Computed values

ordered GdGe₀.₅Si₀.₅ (space group Amm2), ε_biax = +0.8% in the (001) plane / DFT (PBEsol) / mean atomic volume 22.3 Å3/atom
CdZn2S3 (space group R3) / DFT (PBE) / mean atomic volume 22.1 Å3/atom
MnBiSbSe4, sheet / DFT (PBE) / largest atomic spin magnetic moment 4.264 Bohr magnetons
Sr3MgO4 (space group P4/mmm) / rigid-ion Morse (force field) / G_H 45.71 GPa / E_Hill 115.8 GPa / second-order elastic constant C11 134.9 GPa / second-order elastic constant C12 70.94 GPa / second-order elastic constant C13 35.87 GPa / second-order elastic constant C33 190.6 GPa
fcc Ni, +1.6% [001] uniaxial strain / RPBE / net spin moment 0.61 μ_B/atom; vs experiment: unstrained Ni (fcc, Fm-3m): saturation moment per atom 0.6 μB
BiSbSe₂Te, sheet / HSE06 hybrid DFT (remark: doubtful) / electron affinity (EA) 4.77 eV
GaAl3O6 (space group R3), -3% uniaxial strain along [0001], other dimensions held / WC / calculated minimum direct band gap 4.613 eV; vs experiment: GaAl3O6 (alloy, R-3c): band gap 7.88 eV (film, XPS energy-loss onset)
TlTe (thallium telluride) (space group I4/mcm), ε_biax = +2% in the (100) plane / DFT (PBE) / c-axis lattice parameter 6.324 Å / mass density 7.879 g cm⁻³ / mean nearest-neighbor separation 3.296 Å / minimum first-shell distance around Tl 3.488 Å / maximum first-shell Tl–neighbour separation r_max 3.863 Å / relative change in the (100) interplanar spacing -1.735 %; vs experiment: unstrained TlTe (tetragonal, I4/mcm): a = 12.94, c = 6.158 Å, density 8.42 g/cm³